DFT results

Compound & Space group & System & Theory & Remark & Result & experimental value \\
\hline
CdZnSSe & P-4m2 & Te substituting for S, 1 in 8 & rev-vdW-DF2+U & - & calculated largest E$_{g}$ near the Fermi energy 0.881 eV; calculated energy gap between occupied and unoccupied states 0.881 eV & Cd0.5Zn0.5S0.5Se0.5 (wurtzite, P63mc): band gap = 2.45 eV (film, 300 K, optical transmission) \\
ordered HfS$_{1.5}$Se$_{0.5}$ & No. 156 & neutral S$_\text{Se}$, 24-atom cell & DFT (LDA) & - & calculated largest E$_{g}$ near the Fermi energy 0.668 eV; calculated energy gap between occupied and unoccupied states 0.668 eV & - \\
As$_{3}$SbTe$_{6}$ & No. 11 & - & HSE06+D3(BJ) & - & calculated largest E$_{g}$ near the Fermi energy 0.649 eV; calculated energy gap between occupied and unoccupied states 0.649 eV & - \\
BaIn2O4 & I41/amd & P substituting for O, 1 in 16 & hybrid DFT (HSE06) & doubtful & calculated largest E$_{g}$ near the Fermi energy 0.973 eV & undoped BaIn2O4 (monoclinic, P21/c): band gap = 2.8 eV (powder, diffuse reflectance) \\